Computed values

Compound	Space group	Case	Functional	Result	measured
rock-salt SrO	Fm3̄m, No. 225	-	PET-MAD-S 1.6+D3(BJ) (machine-learned potential)	average volume per atom 17.0 Å³ per atom	volume = 17.18 Å³/atom (diffraction)
ordered Ge₀.₅Si₀.₅O₂	P2₁/c, No. 14	+2% strain along [001], no Poisson relaxation	GLLB-SC	electron effective mass 0.37 m₀	-